cobalt platinum palladium silicide CoPtPd2Si4 [Pm, no. 6], +2% axial strain in the [010] direction by PBE → density of states within about 0.2 eV of the Fermi level 0.281 states/eV per atom
strontium magnesium nitride SrMg2N2 [P4mm, no. 99], -1% axial strain in the [100] direction by TPSS → mean electron effective mass 0.24 electron masses
lithium gallium sulfide LiGaS2 [P3m1, no. 156] by PBE → lowest optical phonon at the zone centre (negative if imaginary) 77.96 cm⁻¹
AsClFe2, freestanding sheet, uniaxial ε = -1.6% along the shortest lattice translation by PBEsol (remark: doubtful) → work function 5.25 eV
Cd5Hg2SeTe6 [Imm2] by r2SCAN → formation energy -0.48 eV per atom
cadmium tin mercury selenide CdSnHg2Se4 [Pmmm, no. 47], (001) plane strained biaxially by -3% by PBEsol (remark: doubtful: the k-mesh, or the interpolation on it, may be too coarse) → density of states within about 0.2 eV of the Fermi level 0.218 states/eV per atom
Bi2GeTe4, freestanding sheet, biaxial strain ε∥ = +1% by PBEsol → lowest optical phonon at the zone centre (negative if imaginary) 28.62 cm⁻¹
L12 Pt3Ag [Pm-3m] by revPBE → theoretical band gap 0.00 eV
indium aluminum carbide InAlC [F-43m, no. 216] by PBE+D3 → lowest optical phonon at the zone centre (negative if imaginary) -129.9 cm⁻¹
wurtzite BeTe [P63mc] by PBE → formation energy -0.35 eV per atom
Ge3Mo10Si3 [Fmm2, no. 42], uniaxial [100] strain of -3.6%, laterally clamped by PBE → density of states within about 0.4 eV of the Fermi level 0.598 states/eV per atom, energy relative to the unstrained cell 24.69 meV/atom, uniaxial stress, positive in tension -15.41 GPa
lisitsynite (BKO6Si2), +1.5% axial strain in the [001] direction by PBEsol → energy relative to the unstrained cell 1.140 meV/atom, uniaxial stress, positive in tension 2.069 GPa
YScSn intermetallic [I4/mmm, no. 139] by PET-OMat-S (machine-learned potential) → bulk modulus 61 GPa
ScGaAl2N4 [P3m1] by MACE-MPA-0 (machine-learned potential) → elastic constant C44 48.30 GPa, Poisson's ratio (Hill average) 0.306, longitudinal speed of sound in a polycrystal 8.079 km/s, transverse speed of sound in a polycrystal 4.267 km/s, elastic Debye temperature 623.8 K
barium tantalum oxide BaTaO3 [Pm-3m, no. 221] by PBEsol → density of states within about 0.2 eV of the Fermi level 0.228 states/eV per atom
β-quartz O2Si, -2.25% axial strain in the [0001] direction by BKS (force field) → energy relative to the unstrained cell 2.168 meV/atom, uniaxial stress, positive in tension -2.163 GPa
CuGe2Sn3O6 [P4mm] by rev-vdW-DF2 → volume 16.1 Å³ per atom
CHfNTi [P4/mmm, no. 123], (001) plane strained biaxially by -1% by PET-OMat-S (machine-learned potential) (remark: without LO-TO splitting) → highest zone-center phonon frequency 632 cm⁻¹
4H-Ge by r2SCAN → volume 22.9 Å³ per atom [measured: Ge (Fd-3m): volume 22.64 Å³/atom (298 K, diffraction)]
barium nickel arsenide BaNi2As2 [C2/m, no. 12], (001) plane strained biaxially by +2.4% by PBEsol → strain normal to the (001) plane -1.899 %
GeO8SiZr2 [Pmm2, no. 25], pressure: 0.5 GPa by r2SCAN → theoretical band gap 2.19 eV
Si5Ge3 [P-43m], -1.5% uniaxial strain along [110] by GW (G0W0@PBEsol) → theoretical band gap 0.72 eV
yttrium indium aluminum oxide YIn2AlO6 [R3, no. 146], +0.8% axial strain in the [0001] direction by r2SCAN → theoretical smallest direct gap 3.047 eV
manganese copper arsenide Mn3CuAs2 [P4mm, no. 99], +2.4% axial strain in the [110] direction by PBEsol → volume 13.4 Å³ per atom
CuPt-ordered GaInSb2 [R3m, no. 160], (0001) plane strained biaxially by +1% by LDA (remark: without LO-TO splitting) → highest zone-center phonon frequency 206 cm⁻¹
indium gallium selenide In3GaSe4 [I-42m, no. 121], (001) plane strained biaxially by +1% by r2SCAN (remark: without LO-TO splitting) → highest zone-center phonon frequency 254 cm⁻¹
Be4PbSSe4 [Imm2, no. 44] by PET-MAD-S 1.6 (machine-learned potential) (remark: without LO-TO splitting) → highest zone-center phonon frequency 589 cm⁻¹
SeSn2Te [P4/mmm, no. 123], with the lattice vectors of Ge2SeTe by rSCAN → density of states within about 0.2 eV of the Fermi level 0.091 states/eV per atom
Fe4STe3 [Pmm2], -1% biaxial strain in the (100) plane by BLYP (remark: doubtful: it relaxed to a cell whose proportions differ from the given one's by over 8%) → volume 24.9 Å³ per atom
ScIn2N3 [Cmc21] by HSE06 → theoretical smallest direct gap 2.692 eV
vanadium manganese boride VMnB4 [Pmmm, no. 47] by PET-OMat-S (machine-learned potential) → formation energy -0.50 eV per atom
S5Se3W4 [Pm, no. 6], Pm site ordering, fraction of unlike pairs = 18% by r2SCAN0 → theoretical band gap 2.15 eV